Calculated properties

compound & space group & theory & remark & result & experiment \\
\hline
SmPd5Zn2 & I4/mmm & DFT-r2SCAN & - & volume 16 Å^3/atom & - \\
Dy$_{3}$NiAl$_{3}$Ge$_{2}$ & P-62m & DFT-r2SCAN & - & ρ(300 K) 44 micro-ohm cm & - \\
KBa2SrPOTe & Imm2 & r²SCAN+rVV10 & - & bulk modulus K 35 GPa & - \\
SrW$_{2}$O$_{7}$ & P2$_{1}$/c & DFT-r2SCAN & - & heat of formation -2.6 eV/atom & - \\
Sc2Be2Se & P-6m2 & DFT-PBEsol & - & heat of formation -0.7 eV/atom & - \\
CaThNb$_{2}$O$_{8}$ & C2 & DFT-r2SCAN & - & bulk modulus K 126 GPa & - \\
CsMg$_{6}$Al$_{5}$Te$_{14}$ & P1 & DFT-HSE06 & - & calculated VBM–CBM gap 2.9 eV & - \\
(201) Cu$_{4}$Si surface & P2$_{1}$3 & DFT-r2SCAN & - & surface formation energy 1.6 J/m2 & - \\
TiWNi$_{6}$ & P-6m2 & DFT-r2SCAN & - & net transport spin polarization along the majority-spin direction 0.00 %; minimum plasma energy ħω_p over all directions 3.15 eV; free-carrier plasma frequency along the direction where it is highest 3.17 eV; ρ$_{0λ}$ 17.9 10⁻¹⁶ Ω m²; ρ$_{0λ}$ along the optimal transport axis 16.7 10⁻¹⁶ Ω m²; ρ$_{0λ}$ along the worst transport axis 18.6 10⁻¹⁶ Ω m² & - \\
NaCaSnBrCl$_{4}$ & Cm & r²SCAN+rVV10 & - & shear modulus G 8 GPa; elastic modulus (E) 21 GPa & - \\
Ba$_{3}$Zn$_{7}$O$_{10}$ & Pmmm & DFT-r2SCAN & without LO-TO splitting & highest-frequency Γ mode without LO–TO splitting 582 cm⁻¹ & - \\
(112) MnAg$_{3}$ surface & P4/nmm & DFT-r2SCAN & - & surface formation energy 1.2 J/m2 & - \\
orthorhombic CsMgH$_{3}$ & - & DFT-r2SCAN & - & volume 17 Å^3/atom & - \\
B4 magnesium oxide & - & DFT-r2SCAN & without LO-TO splitting & highest-frequency Γ mode without LO–TO splitting 540 cm⁻¹ & MgO (rocksalt, Fm-3m): highest zone-centre phonon = 396 cm⁻¹ (single crystal, 300 K, infrared spectroscopic ellipsometry) \\
MgZnWO$_{4}$F$_{2}$ & P2/c & r²SCANh & - & calculated direct band gap 4.47 eV; calculated energy gap including spin-orbit interaction 4.41 eV; calculated density 6.41 g/cc; energy above the convex hull of competing phases 11 meV atom⁻¹ & - \\
Sc$_{2}$WB$_{6}$ & P6/mmm & Boltzmann transport with scattering in proportion to the density of states (r²SCAN's bands fitted to HSE06's, with spin-orbit coupling) & - & Seebeck coefficient α (no doping, 600 K, 1/τ ∝ DOS) 8 uV/K; Seebeck coefficient at 600 K and an electron concentration of 10²⁰ cm⁻³ with a scattering rate proportional to the density of states 8 uV/K; p-type Seebeck coefficient S (10²⁰ cm⁻³, 600 K, DOS-proportional scattering) 8 uV/K & - \\